Computed values

Experiment gives undoped Al2SiO5 (Pnma) a band gap of 9.1 eV (single crystal, XPS valence edge plus core-level electron energy loss onset). At the HSE06 level, neutral Al on the Si site in Al₂SiO₅ (space group Cmcm, #63) (supercell size: 48 atoms) shows a computed widest gap near the Fermi level of 6.666 eV, a computed gap between filled and empty levels of 0.716 eV, a net spin moment of the cell of 0.992 μB and a largest spin moment on one atom of 0.268 μB.
In experiments on ZrO2 (phase not stated), the band gap is 5.8 eV (indirect). According to HSE06@PBE, ZrO₂ (zirconium oxide) (space group Pbcn, #60) has a computed widest gap near the Fermi level of 6.196 eV and a computed gap between filled and empty levels of 6.196 eV.
At the LDA level, a neutral Sn vacancy (next to 6 I) in Sn2BrI3 (space group P3m1) (24-atom cell) shows a computed widest gap near the Fermi level of 1.557 eV and a computed gap between filled and empty levels of 0.000 eV.
At the PBEsol level, a neutral Ba vacancy in BaSrPI (space group R3m) (28-atom cell) shows a computed widest gap near the Fermi level of 1.249 eV and a computed gap between filled and empty levels of 0.217 eV.